{"formula": "TiGeSi", "sg": "C2/c", "case": "(001) biaxial strain, ε = +0.8%", "xc": "PBEsol", "electronic density of states near the Fermi level (within about 0.2 eV) [states/eV per atom]": 0.358, "energy relative to the unstrained structure [meV atom⁻¹]": 1.348, "direction-averaged in-plane stress σip (positive for tension) [GPa]": 2.383}
{"formula": "ordered TiGa0.75Al0.25", "sg": "Pmmm", "xc": "MACE-MPA-0 (machine-learned potential)", "lowest Γ-point phonon frequency excluding acoustic modes (imaginary reported as negative) [cm-1]": 104.5}
{"formula": "rock-salt TiN", "sg": "Fm-3m", "case": "+1% uniaxial strain along [001]", "xc": "MEAM (force field)", "lowest Γ-point phonon frequency excluding acoustic modes (imaginary reported as negative) [cm-1]": 422.9}
{"formula": "MoNbS3Se", "sg": "Pm", "xc": "GFN1-xTB (tight binding)", "electronic density of states near the Fermi level (within about 0.2 eV) [states/eV per atom]": 0.785, "G_VRH [GPa]": 29.52, "VRH-averaged elastic modulus E [GPa]": 75.69, "ν_VRH": 0.282}
{"formula": "MgCuZnO3", "sg": "P3m1", "case": "same cell size and shape as MgCdZnO3", "xc": "MACE-MPA-0 (machine-learned potential)", "incompressibility [GPa]": 66}
{"formula": "ordered Mg0.25Zn0.75S", "sg": "Pmm2", "observed": "Mg0.25Zn0.75S (alloy, P63mc): band gap = 3.95 eV (film, 300 K, optical transmission)", "xc": "r2SCAN", "theoretical Eg (direct) [eV]": 2.786}
{"formula": "MgTiO3", "sg": "P4mm", "observed": "MgTiO3 (geikielite (hexagonal), R-3): refractive index = 2.19 (mean index)", "xc": "r2SCAN", "lowest Γ-point phonon frequency excluding acoustic modes (imaginary reported as negative) [cm-1]": 102.2, "average high-frequency dielectric constant": 3.817, "long-wavelength index of refraction (isotropic average)": 1.954}
{"formula": "ZrGa3", "sg": "I4/mmm", "case": "same cell size and shape as TaGa3", "xc": "PBE", "electronic density of states near the Fermi level (within about 0.2 eV) [states/eV per atom]": 0.282, "⟨vF⟩ [10⁵ m/s]": 7.085}
{"formula": "argutite (GeO2)", "case": "(001) biaxial strain, ε = +1%", "observed": "unstrained GeO2 (P42/mnm): volume = 9.26 Å³/atom (diffraction)", "xc": "r2SCAN", "V/N [Å3/atom]": 9.5}
{"formula": "TiPtSi2", "sg": "P21/m", "case": "+2.25% biaxial strain in the (001) plane, other dimensions held", "xc": "PBEsol", "electronic density of states near the Fermi level (within about 0.2 eV) [states/eV per atom]": 0.379, "energy relative to the unstrained structure [meV atom⁻¹]": 15.81, "direction-averaged in-plane stress σip (positive for tension) [GPa]": 7.137}
{"formula": "V2WMoTe8", "sg": "Pmm2", "case": "(010) biaxial strain, ε = +1.5%", "xc": "PBEsol", "remark": "doubtful", "electronic density of states near the Fermi level (within about 0.4 eV) [states/eV per atom]": 0.529}
{"formula": "AuIn4", "sg": "C2/m", "case": "-0.8% [010] uniaxial strain", "xc": "PET-OMat-S (machine-learned potential)", "V/N [Å3/atom]": 26.2}
{"formula": "MgPbS2", "sg": "P4/mmm", "xc": "PBEsol", "formation energy [eV per atom]": -0.87}
{"formula": "Fe7CoB4", "sg": "Amm2", "case": "at 2.5 GPa", "xc": "optB86b-vdW", "electronic density of states near the Fermi level (within about 0.4 eV) [states/eV per atom]": 0.846, "electron spin polarization in an energy window around EF [%]": -16.64, "largest local spin magnetic moment μ_spin [Bohr magnetons]": 1.913}
{"formula": "FeB", "sg": "Cmcm", "observed": "FeB (Pnma): ordered moment = 1.1 μB (for Fe, 4 K, magnetisation)", "xc": "WC", "electronic density of states near the Fermi level (within about 0.2 eV) [states/eV per atom]": 0.790, "⟨vF⟩ [10⁵ m/s]": 2.745, "electron spin polarization in an energy window around EF [%]": -45.10, "largest local spin magnetic moment μ_spin [Bohr magnetons]": 1.367}
{"formula": "HfZrS2Se2", "case": "sheet, +2% in-plane biaxial strain", "xc": "PBE", "ionization potential [eV]": 6.20}
{"formula": "Co2Cu", "sg": "P-3m1", "case": "(0001) biaxial strain, ε = +2%", "xc": "r2SCAN", "net magnetic moment μ [Bohr magnetons per atom]": 1.16}
{"formula": "ordered Zr0.5Ti0.5Si", "sg": "Pmn21", "case": "-1.5% [010] uniaxial strain", "xc": "r2SCAN", "maximum first-shell bond length around titanium [Å]": 2.765, "⟨ε⊥⟩ [%]": 0.407}
{"formula": "ordered ZnS0.5Se0.5", "sg": "P3m1", "xc": "PBE", "formation energy [eV per atom]": -0.75}
{"formula": "Sn3Ge3As8", "sg": "R-3m", "case": "at 0.5 GPa", "xc": "r2SCAN", "V/N [Å3/atom]": 24.4}
{"formula": "Hf4CN3", "sg": "Pmmm", "xc": "PBE", "V/N [Å3/atom]": 11.9}
{"formula": "HfZrNb2O8", "sg": "Pmm2", "case": "-0.5% biaxial strain in the (001) plane", "xc": "PBEsol", "remark": "doubtful: the average over energy may be far from the value at the Fermi level itself, and can even change the other way", "electronic density of states near the Fermi level (within about 0.4 eV) [states/eV per atom]": 0.477}
{"formula": "InAl2AsP2", "sg": "Cm", "xc": "PET-OMAD-S (machine-learned potential)", "incompressibility [GPa]": 72}
{"formula": "ordered Mg0.375Zn0.625O", "sg": "P3m1", "case": "ordered, space group P3m1, 38% unlike pairs", "xc": "mBJ", "theoretical Eg (direct) [eV]": 3.232}